DFT results

Calculations on MgZnO2 (Cmmm) with PET-OMAD-S (machine-learned potential) yield a volume per atom of 12.4 Å³ per atom.
With DFT-PBE, we obtain for BaNiSnTe4 (I-4) (+1.5% biaxial strain in the (001) plane) a volume per atom of 32.8 Å³ per atom.
With DFT-PBEsol, we obtain for TiN (+2% biaxial strain in the (110) plane) a volume per atom of 9.6 Å³ per atom. In experiments on unstrained TiN (Fm-3m), the volume is 9.51 Å³/atom (diffraction).
With PBE+D3(BJ), we obtain for HfPtTe4 (P2/m) a volume per atom of 27.0 Å³ per atom.
Calculations on NaAuBr2 (R-3m) (at 0.5 GPa) with DFT-PBEsol yield a volume per atom of 24.0 Å³ per atom.
With PET-OMAD-S (machine-learned potential), we obtain for GaAlO3 (Cm) a volume per atom of 10.0 Å³ per atom.
Calculations on MnFe2 (Cmme) (+2.4% biaxial strain in the (100) plane) with MEAM (force field) yield a volume per atom of 12.2 Å³ per atom.
Calculations on AgSb2AlTe5 (P3m1) with DFT (LDA) yield a volume per atom of 27.6 Å³ per atom.